Simulation summary

fcc Ir (space group Fm-3m); rSCAN; V/N: 14 A^3/atom; vs measured: volume 14.15 Å³/atom (diffraction)
trigonal Ru2SrBa3O9 (space group P-3m1, no. 164); PBEsol; V/N: 14 A^3/atom
SnZnSe2 (space group R-3m); PET-OMat-S (machine-learned potential); V/N: 23 A^3/atom
tetragonal HgVSc (space group I4mm, no. 107); PET-OMat-S (machine-learned potential) (remark: not the ground state); V/N: 19 A^3/atom
BaSb2 (space group P6/mmm); PBEsol; V/N: 35 A^3/atom; vs measured: BaSb2 (P21/m): volume 35.13 Å³/atom (diffraction)
tetragonal Ti3La2Li2O10 (space group I4/mmm, no. 139), biaxially strained by +2% in the (110) plane; PET-OMat-S (machine-learned potential); V/N: 12 A^3/atom
21R-silicon carbide, -0.75% [0001] uniaxial strain; Vashishta (force field); V/N: 10 A^3/atom; vs measured: unstrained SiC (P3m1): volume 10.33 Å³/atom (diffraction)
B20 SnRh; r2SCAN; V/N: 17 A^3/atom; vs measured: volume 16.92 Å³/atom (diffraction)
cubic zinc telluride (ZnTe) (space group F-43m, no. 216), biaxially strained by +0.8% in the (001) plane; PBEsol; V/N: 28 A^3/atom; vs measured: unstrained ZnTe (F-43m): volume 28.08 Å³/atom (diffraction)
TaPtGe (space group P4/nmm); PBE; V/N: 17 A^3/atom
rhombohedral bismuth selenide, biaxially strained by -0.8% in the (0001) plane; GFN1-xTB (tight binding); V/N: 26 A^3/atom; vs measured: unstrained Bi2Se3 (R-3m): volume 28.38 Å³/atom (diffraction)
trigonal B2AlP2As (space group P3m1, no. 156); MS2; V/N: 15 A^3/atom
rhombohedral lead titanate (PbTiO3) (space group R3m, no. 160); rev-vdW-DF2; V/N: 12 A^3/atom; vs measured: PbTiO3 (P4mm): volume 12.67 Å³/atom (158 K, diffraction)
rhombohedral TaNaS3 (space group R3c, no. 161); PBE; V/N: 22 A^3/atom
orthorhombic VNbTiN3 (space group Imm2, no. 44); PBEsol; V/N: 9 A^3/atom
tetragonal Ni2LuSi2 (space group I4/mmm, no. 139), biaxially strained by -1% in the (001) plane; PET-MAD-S 1.6 (machine-learned potential); V/N: 14 A^3/atom
tetragonal ZnAu2SiS4 (space group I-42m, no. 121); r2SCAN; V/N: 20 A^3/atom
monoclinic NiCoPd2O4 (space group P2/m, no. 10), -1.5% [001] uniaxial strain; PET-OMat-S (machine-learned potential); V/N: 11 A^3/atom
trigonal titanium dioxide (TiO2) (space group P3221, no. 154), biaxially strained by +1.6% in the (0001) plane; PBEsol; V/N: 20 A^3/atom; vs measured: unstrained TiO2 (P42/mnm): volume 10.41 Å³/atom (diffraction)
Cs2Pb2Cl3Br3 (space group P-4m2); PBEsol; V/N: 38 A^3/atom
tetragonal Ru2ScRbO6 (space group I-42m, no. 121); PBE; V/N: 12 A^3/atom
cubic calcium hydride fluoride (CaHF) (space group F-43m, no. 216); LDA; V/N: 12 A^3/atom
monoclinic GeSi2O6 (space group C2, no. 5), -1.6% [001] uniaxial strain; PET-OMAD-S+D3(BJ) (machine-learned potential); V/N: 12 A^3/atom
orthorhombic Zr2Sr2O3S3 (space group Pmmm, no. 47); PBE; V/N: 20 A^3/atom